Computed values

crystal	space group	case	theory	remark	cell volume per atom [Å3/atom]	experiment
alpha-Al	-	-	r²SCAN+rVV10	-	15.8	volume 16.60 Å³/atom (diffraction)
YTaO4 (yttrium tantalum oxide)	P-4m2	-	MACE-MPA-0+D3(BJ) (machine-learned potential)	-	11.4	YTaO4 (P2/c): volume 12.22 Å³/atom (diffraction)
ZrTaN2 (zirconium tantalum nitride)	P-3m1	-	DFT-PBEsol	-	11.4	-
CsLiSnN2 (cesium lithium tin nitride)	P-4m2	+1% isotropic strain within the (001) plane	DFT-PBEsol	-	19.3	-
Zn2HgSeTe2	P3m1	-1.2% isotropic strain within the (0001) plane	Stillinger-Weber (force field)	-	27.5	-
VHf3CN3	Amm2	-	DFT-PBE	-	11.4	-
LaB3O6	C2/c	+1.2% isotropic strain within the (001) plane	DFT-PBEsol	-	10.5	unstrained LaB3O6 (C2/c): volume 10.53 Å³/atom (diffraction)
MgFe2B2 (magnesium iron boride)	I4/mmm	-	DFT-PBE	not the ground state	10.0	-
Y6CoBr10 (yttrium cobalt bromide)	P-1	uniaxial strain ∥ [100]: -2%	PET-OMat-S (machine-learned potential)	-	32.4	-
cubic K2TeBr6	-	-	DFT-PBE	-	36.5	volume 34.47 Å³/atom (diffraction)
NbWMo2Se8 (niobium tungsten molybdenum selenide)	Pmm2	+3% isotropic strain within the (010) plane	PBE+D3(BJ)	-	20.9	-
elpasolite InKCs2F6	Fm-3m	-	PET-MAD-S 1.6 (machine-learned potential)	-	19.8	-
Mn-Fe-Co-Ni compound MnFe2CoNi8	Pmm2	uniaxial strain ∥ [010]: +2.4%	DFT-PBE	-	11.3	-
AlGa5P3As3	Cm	uniaxial strain ∥ [100]: -1%	PET-OMat-S (machine-learned potential)	-	22.2	-
ordered Hf0.5Zr0.5Si	P2_1/m	-0.5% isotropic strain within the (001) plane	CHGNet 0.3.0 (machine-learned potential)	-	17.4	-
Sr2N (strontium nitride)	R-3m	-	DFT-PBEsol	-	28.6	-